Relaxed structures from a DFT study of interstitial Fe in BeO (P63mc)

They can include metastable forms and reference structures, such as a clean host or a free molecule. Learned potentials proposed many of the starting structures, and made any amorphous part.

A periodic cell (Be52FeO52, charge -2), relaxed in r2SCAN with forces of up to 0.18 eV/Å left:
105
Lattice="6.7271 6.991 0 -2.6908 9.3213 0 4.0363 2.3303 8.741" pbc="T T T"
Be 3.923 8.712 -0.001
Be 1.518 12.468 0.179
Fe 1.888 10.495 0.771
O 2.676 6.237 1.646
O 5.372 6.225 1.641
O 5.379 10.876 1.638
O 4.026 13.211 1.631
O 1.347 3.898 1.653
O 4.004 3.898 1.701
O -0.014 6.205 1.655
O -1.369 8.546 1.655
O 1.295 8.527 1.702
O 4.026 8.545 1.663
O 6.688 8.56 1.656
O -0.112 10.861 1.779
Be 4.028 5.433 2.137
Be 2.652 12.371 2.143
Be 2.682 3.107 2.218
Be 1.348 5.448 2.171
Be -0.038 7.749 2.185
Be 2.676 7.786 2.176
Be 5.356 7.769 2.17
Be -1.421 10.098 2.211
Be 4.026 10.084 2.216
Be 6.727 10.107 2.177
Be 5.354 12.423 2.172
Be 4.008 14.759 2.167
O 2.667 10.812 2.408
Be 1.141 10.021 2.492
O 1.345 5.451 3.826
O 4.03 5.466 3.817
O -0.026 7.751 3.844
O 2.688 7.797 3.821
O 5.378 7.759 3.831
O 6.752 10.103 3.817
O 5.367 12.425 3.822
O 4.033 14.78 3.812
O 2.686 3.118 3.87
O 8.021 7.775 3.862
O 4.146 10.039 3.927
O 2.678 12.543 3.923
O 1.194 10.045 4.03
Be 2.698 10.898 4.173
Be 2.712 6.245 4.325
Be 1.35 3.888 4.358
Be 4.034 3.92 4.391
Be 5.379 6.22 4.354
Be 1.337 8.517 4.408
Be 4.058 8.541 4.394
Be 6.702 8.551 4.378
Be 5.405 10.859 4.373
Be 4.013 13.239 4.371
Be 6.706 13.198 4.356
Be 5.355 15.553 4.368
Be -0.072 10.898 4.459
O 2.739 6.254 5.942
O 4.018 3.922 6.042
O 5.395 6.237 6.003
O 4.053 8.54 6.032
O 1.406 8.559 5.99
O 6.716 8.564 6.008
O 2.708 10.905 6.011
O 5.403 10.862 5.975
O 8.07 10.885 5.985
O 6.731 13.217 6.003
O 4.032 13.256 5.982
O 5.383 15.57 5.987
O 9.406 8.586 6.065
Be 8.139 12.44 6.44
Be 2.718 7.781 6.545
Be 1.371 10.144 6.536
Be 4.029 10.115 6.532
Be 6.725 10.114 6.545
Be 2.69 12.447 6.543
Be 5.341 12.413 6.498
Be 6.751 14.839 6.46
Be 2.678 3.143 6.599
Be 4.061 5.464 6.551
Be 5.398 7.783 6.562
Be 8.07 7.794 6.624
Be 4.058 14.785 6.55
O 5.03 12.207 7.984
O 8.339 12.47 7.994
O 6.9 14.974 7.987
O 6.722 5.444 8.161
O 4.113 5.477 8.206
O 2.733 7.785 8.199
O 5.402 7.785 8.206
O 8.072 7.914 8.176
O 3.992 10.034 8.206
O 6.699 10.125 8.175
O 9.389 10.169 8.222
O 2.613 12.459 8.213
O 8.095 17.167 8.196
Be 7.204 13.47 8.441
Be 4.004 3.91 8.733
Be 5.458 6.236 8.732
Be 4.053 8.539 8.737
Be 6.773 8.559 8.717
Be 9.375 8.589 8.709
Be 5.343 10.843 8.662
Be 2.687 10.915 8.723
Be 4.017 13.22 8.681
Be 9.525 13.228 8.719
Be 8.117 15.644 8.708

A periodic cell (Be52FeO52, charge -2), relaxed in r2SCAN with forces of up to 0.18 eV/Å left:
105
Lattice="6.7271 6.991 0 -2.6908 9.3213 0 4.0363 2.3303 8.741" pbc="T T T"
Be 2.718 6.173 0.03
Be -0.826 8.626 0.026
Be 5.362 10.755 0
Be 2.773 10.971 0.003
Be -0.182 6.069 0.058
Be 1.22 9.121 0.311
O 1.357 3.88 1.637
O 4.052 3.891 1.647
O 5.38 6.216 1.647
O 4.066 8.536 1.645
O 6.761 8.53 1.638
O 4.058 13.225 1.63
O -0.028 6.146 1.704
O 2.698 6.205 1.676
O -1.305 8.564 1.658
O 5.392 10.834 1.658
O 0.031 10.909 1.665
O 2.741 10.928 1.674
O 1.449 8.703 1.852
Be 0.065 7.784 2.093
Be 4.074 14.778 2.126
Be 2.704 3.131 2.183
Be 1.34 5.431 2.185
Be 4.052 5.442 2.186
Be 2.72 7.783 2.19
Be 5.409 7.756 2.163
Be -1.312 10.095 2.18
Be 4.052 10.086 2.188
Be 6.747 10.08 2.17
Be 5.365 12.415 2.192
Be 2.727 12.473 2.179
Be 1.396 10.208 2.309
O 2.707 3.123 3.825
O 1.354 5.431 3.83
O 4.053 5.435 3.83
O 2.707 7.746 3.83
O 0.024 7.77 3.828
O 5.405 7.758 3.799
O 8.101 7.77 3.82
O 4.043 10.089 3.817
O 6.752 10.087 3.799
O 5.378 12.444 3.811
O 2.711 12.456 3.825
O 4.06 14.769 3.813
O 1.36 10.153 3.898
Be 4.045 8.52 4.341
Be 6.743 8.535 4.346
Be 5.402 10.89 4.33
Be 5.411 15.533 4.349
Be 1.351 3.885 4.371
Be 4.053 3.889 4.373
Be 2.7 6.206 4.372
Be 5.404 6.212 4.355
Be 1.364 8.548 4.369
Be 0.002 10.896 4.397
Be 2.718 10.902 4.394
Be 4.057 13.221 4.368
Be 6.735 13.215 4.36
O 4.018 8.459 5.919
O 5.444 10.956 5.887
O 4.051 3.877 6.008
O 2.697 6.177 6.005
O 5.389 6.196 5.99
O 1.363 8.537 6.005
O 6.734 8.509 5.958
O 9.394 8.56 6.005
O 2.689 10.913 5.979
O 8.091 10.873 5.986
O 4.055 13.225 6.01
O 6.753 13.221 6.007
O 5.398 15.535 6.004
Be 4.048 5.422 6.542
Be 5.365 7.797 6.529
Be 6.673 10.072 6.548
Be 2.723 12.417 6.549
Be 8.07 12.402 6.539
Be 4.046 14.773 6.535
Be 6.751 14.77 6.55
Be 2.69 3.102 6.552
Be 2.69 7.742 6.566
Be 8.067 7.77 6.556
Be 4.012 10.025 6.559
Be 1.352 10.105 6.608
Be 5.399 12.416 6.573
O 3.3 9.655 7.998
O 6.994 9.942 8.13
O 7.813 17.042 8.143
O 4.05 5.391 8.197
O 6.712 5.483 8.189
O 2.594 7.535 8.209
O 5.359 7.705 8.163
O 8.026 7.711 8.203
Fe 5.101 9.844 8.24
O 9.473 10.099 8.195
O 8.053 12.363 8.201
O 2.743 12.465 8.186
O 5.455 12.733 8.227
O 6.751 14.788 8.193
Be 4.078 3.831 8.722
Be 5.372 6.21 8.714
Be 9.376 8.53 8.713
Be 8.109 10.827 8.72
Be 4.038 13.301 8.719
Be 5.402 15.533 8.718
Be 8.084 15.592 8.68

A periodic cell (Be52FeO52, charge -2, net moment 2 μB), relaxed in r2SCAN with forces of up to 0.39 eV/Å left:
105
Lattice="6.7271 6.991 0 -2.6908 9.3213 0 4.0363 2.3303 8.741" pbc="T T T"
Be -0.026 1.584 0.003
Be 1.391 3.894 0.004
Be -0.023 6.167 0.012
Be 5.413 10.861 0.034
Be 1.515 12.589 0.081
Fe 2.134 10.539 0.542
O 5.373 6.23 1.647
O 4.071 13.266 1.632
O 1.354 3.883 1.661
O 4.024 3.895 1.671
O -0.014 6.184 1.664
O 2.68 6.216 1.658
O 1.298 8.492 1.699
O 4.028 8.549 1.658
O -1.353 8.563 1.664
O 6.705 8.561 1.665
O -0.036 10.865 1.72
O 5.377 10.865 1.679
Be 2.719 12.24 1.74
Be 2.724 3.11 2.209
Be 1.35 5.431 2.185
Be 4.043 5.406 2.153
Be -0.039 7.74 2.197
Be 2.681 7.76 2.183
Be 5.37 7.762 2.183
Be -1.373 10.112 2.198
Be 6.739 10.104 2.199
Be 5.351 12.43 2.199
Be 4.012 14.771 2.194
Be 4.066 10.057 2.312
Be 1.242 10.033 2.399
O 2.69 10.762 2.391
O 1.341 5.442 3.839
O 4.024 5.451 3.832
O -0.029 7.746 3.845
O 2.699 7.774 3.821
O 5.38 7.751 3.838
O 8.031 7.786 3.841
O 6.755 10.1 3.835
O 5.37 12.418 3.844
O 4.02 14.774 3.826
O 2.689 3.112 3.862
O 1.198 10.042 3.978
O 4.159 10.02 3.958
O 2.684 12.496 4.016
Be 2.695 10.91 4.165
Be 2.702 6.221 4.35
Be 5.338 15.558 4.342
Be 1.356 3.88 4.37
Be 4.057 3.89 4.389
Be 5.369 6.205 4.365
Be 1.348 8.527 4.372
Be 4.057 8.521 4.415
Be 6.707 8.548 4.382
Be -0.053 10.888 4.435
Be 5.411 10.86 4.404
Be 3.997 13.212 4.386
Be 6.703 13.195 4.37
O 1.42 8.565 5.945
O 5.339 15.589 5.947
O 2.699 6.227 5.988
O 5.372 6.224 6.016
O 4.043 8.519 6.049
O 6.702 8.559 6.016
O 2.707 10.89 6.038
O 5.401 10.857 6.003
O 8.059 10.878 6.01
O 6.722 13.235 6.019
O 4.045 13.252 6.019
O 4.005 3.917 6.062
O 9.405 8.577 6.054
Be 6.723 14.901 6.38
Be 2.696 7.772 6.533
Be 1.373 10.147 6.537
Be 4.016 10.103 6.546
Be 2.691 12.442 6.538
Be 8.085 12.425 6.494
Be 2.681 3.133 6.586
Be 4.037 5.452 6.566
Be 5.385 7.767 6.571
Be 8.062 7.799 6.619
Be 6.711 10.103 6.563
Be 5.335 12.41 6.561
Be 4.043 14.78 6.55
O 6.854 15.262 7.865
O 4.992 12.111 8.043
O 8.181 12.45 8.095
O 6.702 5.443 8.169
O 4.055 5.478 8.224
O 2.649 7.754 8.201
O 5.376 7.77 8.218
O 8.051 7.947 8.175
O 3.958 9.981 8.222
O 6.686 10.125 8.21
O 9.388 10.171 8.223
O 2.614 12.483 8.218
O 8.11 17.242 8.21
Be 7.314 13.879 8.325
Be 6.751 8.548 8.738
Be 9.37 8.594 8.717
Be 5.283 10.76 8.718
Be 2.699 10.947 8.734
Be 8.028 10.926 8.735
Be 4.037 13.204 8.706
Be 8.112 15.756 8.73

A periodic cell (Be52FeO52, charge -3, net moment 1 μB), relaxed in r2SCAN with forces of up to 0.45 eV/Å left:
105
Lattice="6.7271 6.991 0 -2.6908 9.3213 0 4.0363 2.3303 8.741" pbc="T T T"
Be 0.006 1.549 0.02
Be 2.715 6.231 0.017
Be 1.38 8.545 0.011
Be 1.325 3.951 0.101
Be 1.399 13.274 0.082
O 0.035 6.22 1.585
O 2.718 6.208 1.643
O 5.377 6.252 1.564
O -1.277 8.542 1.586
O 4.048 8.528 1.627
O 2.738 10.838 1.612
O 5.385 10.816 1.557
O 4.064 13.211 1.597
O 1.312 3.902 1.693
O 4.089 3.915 1.675
O 1.378 8.499 1.668
O 6.737 8.543 1.666
O 0.029 10.875 1.65
Be 5.438 12.384 2.034
Be 1.36 10.086 2.148
Be 2.701 12.384 2.113
Be 4.062 14.803 2.064
Be 2.714 3.098 2.235
Be 4.068 5.441 2.193
Be 0.027 7.745 2.16
Be 2.709 7.745 2.193
Be 5.4 7.775 2.179
Be -1.295 10.113 2.162
Be 4.05 10.076 2.158
Be 6.732 10.097 2.21
Be 1.359 5.436 2.254
O 5.532 12.212 3.543
O 4.05 15.194 3.527
O 2.644 12.203 3.646
O 2.639 3.045 3.799
O 1.48 5.381 3.805
O 4.105 5.487 3.804
O 2.709 7.742 3.838
O 0.007 7.782 3.779
O 5.371 7.84 3.837
O 8.124 7.816 3.837
O 1.356 10.029 3.832
O 4.042 10.032 3.801
O 6.737 10.061 3.837
Be 4.111 12.595 4.246
Be 5.409 15.583 4.223
Be 1.414 3.888 4.319
Be 5.407 6.276 4.259
Be 0.044 10.919 4.336
Be 2.709 6.151 4.351
Be 1.34 8.49 4.35
Be 4.033 8.534 4.365
Be 6.767 8.557 4.361
Be 2.69 10.807 4.358
Be 5.407 10.834 4.359
Be 4.814 4.128 4.526
Be 6.051 13.43 4.485
Fe 4.09 14.225 5.154
O 4.091 3.917 6.046
O 2.722 6.211 6.021
O 1.35 8.528 6.019
O 4.036 8.555 6.019
O 6.76 8.555 6.026
O 9.458 8.568 6.021
O 5.428 10.809 6.035
O 2.69 10.856 6.035
O 8.099 10.876 6.006
O 6.726 13.219 6.029
O 5.401 6.299 6.13
Be 5.201 12.495 6.18
O 5.418 15.606 6.151
Be 2.741 3.147 6.49
Be 2.699 7.756 6.53
Be 1.356 10.093 6.542
Be 4.058 10.119 6.541
Be 8.053 12.431 6.482
Be 4.075 5.456 6.574
Be 5.394 7.827 6.569
Be 8.118 7.821 6.561
Be 6.767 10.116 6.554
Be 2.735 12.469 6.596
Be 6.72 14.743 6.58
O 4.034 13.339 6.846
Be 6.745 5.663 6.926
O 4.072 5.446 8.221
O 2.708 7.763 8.183
O 5.392 7.819 8.216
O 8.103 7.817 8.211
O 4.053 10.102 8.182
O 6.761 10.087 8.207
O 9.429 10.127 8.176
O 8.099 12.419 8.159
O 6.736 14.753 8.23
O 8.075 17.068 8.189
O 2.603 12.366 8.299
O 5.46 12.361 8.374
O 6.743 5.636 8.456
Be 4.085 13.189 8.576
Be 4.058 8.573 8.716
Be 9.434 8.587 8.701
Be 2.708 10.867 8.727
Be 8.087 10.879 8.712
Be 6.736 13.156 8.722
Be 9.427 13.173 8.69
Be 8.081 15.524 8.714

A periodic cell (Be52FeO52, net moment 2 μB), relaxed in r2SCAN with forces of up to 0.30 eV/Å left:
105
Lattice="6.7271 6.991 0 -2.6908 9.3213 0 4.0363 2.3303 8.741" pbc="T T T"
Be -0.001 1.564 0.021
Be 1.353 3.887 0.006
Be 2.687 6.213 0
Be -1.342 8.57 0.049
Be 1.381 8.562 0.036
Be 2.698 10.886 0.022
Be 5.404 10.867 0.015
Be 1.34 13.218 0.001
Be 4.032 13.206 0.046
Be 0.02 6.212 0.052
Be 5.352 6.233 0.057
O 1.355 3.895 1.647
O 4.031 3.899 1.629
O 2.691 6.201 1.627
O 1.357 8.543 1.642
O 4.041 8.532 1.62
O -0.039 10.915 1.601
O 5.433 10.904 1.61
O 0.015 6.222 1.675
O 5.375 6.218 1.679
O -1.337 8.566 1.68
O 6.713 8.558 1.659
O 2.699 10.889 1.663
O 4.063 13.22 1.657
Be 2.697 7.748 2.143
Be 1.28 10.11 2.133
Be 4.11 10.098 2.128
Be 2.699 3.119 2.18
Be 1.355 5.437 2.195
Be 4.031 5.437 2.2
Be 0.004 7.775 2.204
Be 5.38 7.77 2.201
Be -1.359 10.124 2.204
Be 6.748 10.11 2.199
Be 5.395 12.434 2.199
Be 2.698 12.476 2.19
Be 4.044 14.771 2.213
O 0.965 10.019 3.672
O 4.42 10.015 3.668
O 2.711 3.126 3.836
O 1.353 5.432 3.846
O 4.019 5.454 3.845
O 2.682 7.676 3.76
O 5.365 7.743 3.846
O 6.824 10.113 3.849
O 5.404 12.439 3.849
O 2.707 12.647 3.764
O -0.004 7.741 3.852
O 7.984 7.787 3.852
O 4.059 14.794 3.854
Be 1.366 8.601 4.207
Be 4.001 8.599 4.209
Fe 2.694 10.68 4.187
Be 1.39 3.895 4.373
Be 4.062 3.902 4.359
Be 2.692 6.201 4.357
Be 5.377 6.215 4.364
Be 6.682 8.558 4.366
Be -0.097 10.898 4.356
Be 5.485 10.891 4.357
Be 4.043 13.234 4.359
Be 6.74 13.211 4.372
Be 5.388 15.557 4.364
Be 2.689 9.389 5.608
O 4.054 3.868 6.029
O 2.697 6.197 6.039
O 5.38 6.22 6.027
O 6.698 8.557 6.033
O 9.392 8.563 6.041
O 5.409 10.898 6.041
O 8.086 10.883 6.036
O 4.04 13.201 6.029
O 6.745 13.228 6.037
O 5.401 15.551 6.028
O 1.399 8.578 6.095
O 3.982 8.577 6.094
O 2.692 10.821 6.329
Be 4.044 14.765 6.548
Be 2.695 3.128 6.566
Be 4.056 5.415 6.557
Be 5.386 7.76 6.564
Be 8.046 7.779 6.563
Be 6.75 10.106 6.564
Be 2.7 12.44 6.593
Be 8.071 12.421 6.567
Be 5.397 12.459 6.565
Be 6.72 14.766 6.574
Be 2.695 7.636 6.68
Be 1.216 10.196 6.733
Be 4.166 10.194 6.729
O 4.048 5.438 8.2
O 6.73 5.456 8.188
O 2.699 7.767 8.247
O 5.376 7.771 8.204
O 8.067 7.781 8.207
O 6.739 10.102 8.204
O 9.423 10.102 8.213
O 2.689 12.45 8.241
O 5.393 12.441 8.213
O 8.079 12.437 8.211
O 6.734 14.767 8.215
O 4.075 10.105 8.299
O 8.037 17.1 8.303
Be 8.081 10.877 8.738
Be 4.031 13.232 8.732

A periodic cell (Be52FeO52, charge -4), relaxed in r2SCAN with forces of up to 0.13 eV/Å left:
105
Lattice="6.7271 6.991 0 -2.6908 9.3213 0 4.0363 2.3303 8.741" pbc="T T T"
Be 0.027 6.202 0
Be 5.322 10.936 0.049
Be 4.063 13.172 0.026
Be 3.43 9.058 0.103
Be 1.475 12.439 0.127
Fe 1.702 10.332 0.783
O 5.383 6.25 1.649
O 3.999 8.596 1.639
O 1.416 3.888 1.659
O 0.026 6.218 1.661
O 2.708 6.242 1.653
O -1.346 8.579 1.666
O 6.721 8.563 1.664
O 5.52 10.894 1.713
O 1.376 13.18 1.651
O 4.108 13.31 1.702
O 1.293 8.523 1.826
Be 3.869 10.31 1.759
Be 2.777 12.212 1.805
O -0.05 10.864 1.866
Be 4.074 5.409 2.112
Be 5.329 7.831 2.119
Be 2.753 3.099 2.235
Be 1.381 5.447 2.162
Be -0.028 7.754 2.202
Be 2.696 7.816 2.204
Be -1.387 10.116 2.213
Be 6.775 10.101 2.193
Be 5.386 12.428 2.187
Be 4.025 14.805 2.186
O 2.538 10.791 2.467
Be 1.136 9.995 2.607
O 1.365 5.443 3.816
O 4.044 5.454 3.803
O 5.369 7.783 3.82
O 6.776 10.09 3.831
O 5.387 12.432 3.835
O 4.029 14.813 3.831
O 2.716 3.119 3.885
O -0.034 7.742 3.862
O 2.7 7.783 3.85
O 8.021 7.778 3.877
O 4.102 10.074 4.023
O 2.697 12.515 4.007
O 1.179 10.015 4.125
Be 2.724 10.902 4.128
Be 2.732 6.233 4.332
Be 5.37 6.241 4.344
Be 5.387 10.845 4.343
Be 4.005 13.239 4.344
Be 6.719 13.191 4.345
Be 1.371 3.876 4.362
Be 4.074 3.903 4.399
Be 1.342 8.494 4.448
Be 4.053 8.584 4.383
Be 6.699 8.55 4.377
Be 5.357 15.558 4.376
Be -0.066 10.896 4.493
O 2.744 6.241 5.941
O 4.026 3.931 6.048
O 5.385 6.245 6
O 1.406 8.523 6.025
O 4.06 8.536 6.047
O 6.716 8.549 6.009
O 5.429 10.855 5.954
O 8.083 10.863 5.968
O 6.742 13.21 5.958
O 4.037 13.279 5.955
O 5.379 15.572 5.983
O 9.402 8.571 6.083
O 2.694 10.896 6.09
Be 5.368 12.425 6.406
Be 8.128 12.424 6.432
Be 4.029 10.12 6.506
Be 6.745 10.108 6.525
Be 2.685 12.438 6.522
Be 4.049 14.796 6.516
Be 6.745 14.8 6.471
Be 2.696 3.134 6.646
Be 4.044 5.459 6.583
Be 2.73 7.766 6.561
Be 5.394 7.783 6.569
Be 8.079 7.793 6.637
Be 1.372 10.117 6.589
O 5.023 12.228 7.855
O 8.297 12.419 7.934
O 6.817 14.962 7.975
O 6.707 5.436 8.129
O 6.666 10.115 8.139
O 4.094 5.481 8.217
O 2.77 7.793 8.179
O 5.418 7.78 8.213
O 8.071 7.922 8.181
O 4.003 10.036 8.217
O 9.526 10.078 8.191
O 2.634 12.457 8.218
O 8.108 17.102 8.232
Be 5.324 10.864 8.538
Be 4 13.196 8.505
Be 3.992 3.912 8.727
Be 5.432 6.226 8.738
Be 6.791 8.584 8.725
Be 9.404 8.592 8.702
Be 2.68 10.896 8.726
Be 7.237 13.499 8.707

A periodic cell (Be52FeO52, charge -4, net moment 2 μB), relaxed in r2SCAN with forces of up to 0.38 eV/Å left:
105
Lattice="6.7271 6.991 0 -2.6908 9.3213 0 4.0363 2.3303 8.741" pbc="T T T"
Be 1.422 3.907 0.004
Be 0.018 6.202 0.01
Be 3.507 9.038 0.088
Be 1.514 12.505 0.106
Fe 1.982 10.473 0.66
O 5.412 10.877 1.631
O 4.052 13.232 1.635
O 1.356 3.888 1.663
O 4.008 3.914 1.69
O -0.014 6.184 1.67
O 2.68 6.229 1.655
O 5.376 6.222 1.653
O -1.374 8.548 1.679
O 4.028 8.517 1.683
O 6.686 8.56 1.669
Be 3.831 10.184 1.74
O 1.256 8.479 1.784
O -0.112 10.861 1.793
Be 2.661 12.216 1.76
Be 4.044 5.422 2.143
Be 2.716 3.104 2.219
Be 1.356 5.438 2.173
Be -0.056 7.728 2.211
Be 2.685 7.797 2.19
Be 5.335 7.787 2.158
Be -1.422 10.103 2.215
Be 6.708 10.098 2.188
Be 5.344 12.403 2.182
Be 3.998 14.752 2.179
Be 1.172 10.025 2.468
O 2.613 10.826 2.51
O 1.347 5.441 3.827
O 4.035 5.461 3.821
O 2.689 7.787 3.833
O 5.372 7.763 3.844
O 6.743 10.097 3.826
O 5.365 12.416 3.832
O 4.024 14.778 3.826
O 2.692 3.109 3.872
O -0.047 7.732 3.864
O 8.008 7.772 3.867
O 1.157 10.017 4.03
O 4.106 10.061 4.077
Be 2.732 10.912 4.115
O 2.685 12.522 4.07
Be 2.724 6.245 4.316
Be 1.353 3.867 4.356
Be 4.058 3.898 4.404
Be 5.373 6.224 4.356
Be 1.34 8.515 4.4
Be 6.691 8.548 4.381
Be 4.049 8.574 4.396
Be 5.369 10.848 4.392
Be 3.999 13.221 4.391
Be 6.696 13.183 4.357
Be 5.343 15.55 4.368
Be -0.065 10.885 4.462
O 2.761 6.259 5.915
O 5.397 6.237 6.006
O 1.427 8.553 5.978
O 6.718 8.555 6.011
O 5.43 10.877 6.008
O 8.076 10.866 5.967
O 6.739 13.21 5.986
O 4.058 13.27 6.01
O 5.378 15.574 5.977
O 4.014 3.935 6.061
O 4.065 8.527 6.068
O 9.408 8.57 6.064
O 2.704 10.904 6.121
Be 8.157 12.427 6.401
Be 6.762 14.837 6.423
Be 2.73 7.776 6.539
Be 4.037 10.121 6.548
Be 5.351 12.417 6.536
Be 4.059 14.788 6.547
Be 2.692 3.136 6.637
Be 4.06 5.458 6.56
Be 5.4 7.781 6.575
Be 8.082 7.795 6.629
Be 1.382 10.143 6.563
Be 6.739 10.109 6.554
Be 2.693 12.447 6.56
O 8.412 12.458 7.896
O 6.905 15.042 7.917
O 4.956 12.185 7.996
O 4.136 5.476 8.21
O 6.717 5.463 8.151
O 2.738 7.778 8.193
O 5.409 7.778 8.221
O 8.081 7.909 8.178
O 3.998 10.018 8.243
O 6.685 10.088 8.154
O 9.501 10.093 8.19
O 2.626 12.475 8.246
O 8.117 17.155 8.221
Be 7.351 13.565 8.462
Be 3.993 3.887 8.733
Be 6.794 8.572 8.726
Be 9.39 8.611 8.708
Be 2.701 10.92 8.732
Be 5.373 10.85 8.7
Be 4.019 13.239 8.698
Be 9.536 13.206 8.714
Be 8.124 15.649 8.715

A periodic cell (Be52FeO52, charge -3, net moment 1 μB), relaxed in r2SCAN with forces of up to 0.48 eV/Å left:
105
Lattice="6.7271 6.991 0 -2.6908 9.3213 0 4.0363 2.3303 8.741" pbc="T T T"
Be 3.483 9.037 0.107
Be 1.523 12.43 0.172
Fe 1.805 10.354 0.768
O 2.691 6.238 1.646
O 5.378 6.235 1.645
O 1.383 3.889 1.655
O 4.043 3.869 1.687
O 0.004 6.208 1.655
O -1.357 8.556 1.658
O 4.004 8.568 1.656
O 6.71 8.559 1.656
O 5.458 10.888 1.666
O 4.046 13.24 1.676
O 1.291 8.516 1.78
Be 3.873 10.243 1.805
O -0.06 10.859 1.785
Be 4.045 5.434 2.117
Be 5.335 7.811 2.132
Be 2.708 3.101 2.221
Be 1.365 5.445 2.165
Be -0.032 7.747 2.197
Be 2.689 7.799 2.199
Be -1.397 10.106 2.2
Be 6.74 10.099 2.183
Be 2.676 12.42 2.247
Be 5.376 12.417 2.178
Be 4.017 14.786 2.173
O 2.565 10.862 2.455
Be 1.148 10.014 2.563
O 1.354 5.444 3.818
O 4.037 5.464 3.805
O 2.69 7.788 3.841
O 5.373 7.773 3.822
O 6.761 10.096 3.818
O 5.376 12.432 3.825
O 4.039 14.804 3.821
O 2.708 3.111 3.868
O -0.031 7.743 3.854
O 8.029 7.777 3.86
O 2.696 12.568 3.937
O 4.104 10.069 3.996
O 1.185 10.02 4.084
Be 2.721 10.878 4.174
Be 2.722 6.242 4.324
Be 5.378 6.239 4.348
Be 1.358 3.875 4.353
Be 4.043 3.928 4.403
Be 1.337 8.495 4.436
Be 4.054 8.575 4.377
Be 6.7 8.55 4.369
Be 5.384 10.845 4.352
Be 6.713 13.192 4.35
Be 4.031 13.259 4.367
Be 5.366 15.558 4.379
Be -0.067 10.891 4.481
O 2.75 6.247 5.931
O 4.03 3.927 6.032
O 5.397 6.239 6.003
O 1.402 8.533 6.019
O 4.058 8.535 6.04
O 6.721 8.551 6.002
O 2.698 10.907 6.041
O 5.42 10.86 5.963
O 8.08 10.862 5.962
O 6.736 13.208 5.975
O 4.032 13.267 5.964
O 5.392 15.565 5.997
O 9.404 8.57 6.07
Be 5.358 12.416 6.449
Be 8.139 12.421 6.413
Be 4.034 10.116 6.509
Be 6.742 10.107 6.53
Be 2.687 12.443 6.539
Be 4.061 14.79 6.538
Be 6.754 14.803 6.491
Be 2.69 3.132 6.635
Be 4.057 5.46 6.561
Be 2.729 7.77 6.552
Be 5.4 7.784 6.563
Be 8.078 7.793 6.635
Be 1.369 10.127 6.562
O 5.007 12.218 7.909
O 8.332 12.428 7.921
O 6.875 14.94 8.02
O 6.67 10.116 8.146
O 6.733 5.429 8.157
O 4.111 5.476 8.205
O 2.756 7.783 8.188
O 5.415 7.777 8.21
O 8.076 7.911 8.181
O 3.995 10.031 8.208
O 9.51 10.087 8.185
O 2.631 12.453 8.213
O 8.112 17.117 8.214
Be 5.326 10.848 8.588
Be 3.994 13.201 8.587
Be 7.281 13.465 8.616
Be 3.992 3.896 8.722
Be 5.453 6.228 8.735
Be 4.061 8.53 8.734
Be 6.79 8.579 8.715
Be 9.393 8.601 8.697
Be 2.685 10.899 8.721
Be 9.465 13.221 8.731
Be 8.118 15.585 8.737

A periodic cell (Be52FeO52, charge -1, net moment 1 μB), relaxed in r2SCAN with forces of up to 0.18 eV/Å left:
105
Lattice="6.7271 6.991 0 -2.6908 9.3213 0 4.0363 2.3303 8.741" pbc="T T T"
Be -0.03 1.578 0.003
Be -0.006 6.174 0.004
Be 5.447 10.876 0.007
Be 1.486 12.526 0.14
Fe 1.947 10.428 0.605
O 2.683 6.222 1.649
O 5.372 6.229 1.644
O 4.021 8.566 1.645
O 4.031 13.22 1.645
O 1.355 3.892 1.656
O 4.042 3.859 1.69
O -0.01 6.202 1.66
O 1.315 8.539 1.69
O -1.354 8.554 1.66
O 6.703 8.559 1.659
O -0.047 10.869 1.747
O 5.376 10.875 1.658
Be 4.034 5.423 2.135
Be 2.69 3.11 2.218
Be 1.349 5.442 2.181
Be -0.023 7.758 2.189
Be 2.684 7.772 2.176
Be 5.364 7.774 2.175
Be -1.382 10.109 2.202
Be 6.733 10.106 2.184
O 2.703 10.864 2.226
Be 5.365 12.429 2.187
Be 4.019 14.776 2.173
Be 4.05 10.092 2.275
Be 2.689 12.429 2.264
Be 1.245 10.078 2.451
O 1.341 5.449 3.837
O 4.031 5.454 3.82
O -0.013 7.767 3.844
O 2.694 7.784 3.823
O 5.378 7.767 3.83
O 8.047 7.784 3.85
O 6.745 10.103 3.82
O 5.374 12.434 3.837
O 4.033 14.786 3.814
O 2.692 3.118 3.866
O 4.098 10.059 3.923
O 2.688 12.508 3.925
O 1.265 10.079 3.995
Be 2.704 6.231 4.34
Be 2.707 10.899 4.344
Be 1.348 3.886 4.36
Be 4.032 3.918 4.398
Be 5.376 6.222 4.356
Be 1.354 8.532 4.393
Be 4.052 8.535 4.393
Be 6.713 8.552 4.374
Be -0.046 10.896 4.444
Be 5.402 10.861 4.37
Be 4.027 13.247 4.378
Be 6.717 13.211 4.366
Be 5.358 15.563 4.36
O 4.018 3.916 6.041
O 2.714 6.236 5.975
O 5.381 6.232 6.006
O 4.042 8.531 6.029
O 1.405 8.57 5.982
O 6.712 8.559 6.008
O 5.4 10.847 5.962
O 2.713 10.908 6.027
O 8.066 10.879 5.996
O 6.73 13.235 6.035
O 4.025 13.259 5.982
O 5.366 15.582 5.979
O 9.414 8.579 6.056
Be 6.733 14.89 6.434
Be 2.708 7.775 6.546
Be 4.036 10.095 6.542
Be 6.718 10.103 6.543
Be 5.328 12.401 6.487
Be 8.12 12.417 6.471
Be 4.046 14.788 6.546
Be 2.683 3.132 6.583
Be 4.051 5.46 6.558
Be 5.391 7.775 6.562
Be 8.061 7.803 6.619
Be 1.364 10.143 6.55
Be 2.691 12.461 6.558
O 4.975 12.128 7.947
O 6.869 15.089 7.984
O 8.223 12.445 8.078
O 6.711 5.432 8.169
O 4.073 5.469 8.213
O 2.687 7.761 8.21
O 5.387 7.769 8.209
O 8.063 7.917 8.177
O 3.966 9.993 8.208
O 6.694 10.124 8.19
O 9.391 10.158 8.217
O 2.603 12.46 8.215
O 8.1 17.189 8.202
Be 7.173 13.622 8.275
Be 5.434 6.226 8.738
Be 6.758 8.541 8.725
Be 9.374 8.575 8.716
Be 5.287 10.772 8.658
Be 2.685 10.919 8.737
Be 8.039 10.918 8.723
Be 4.004 13.194 8.677
Be 8.119 15.685 8.732
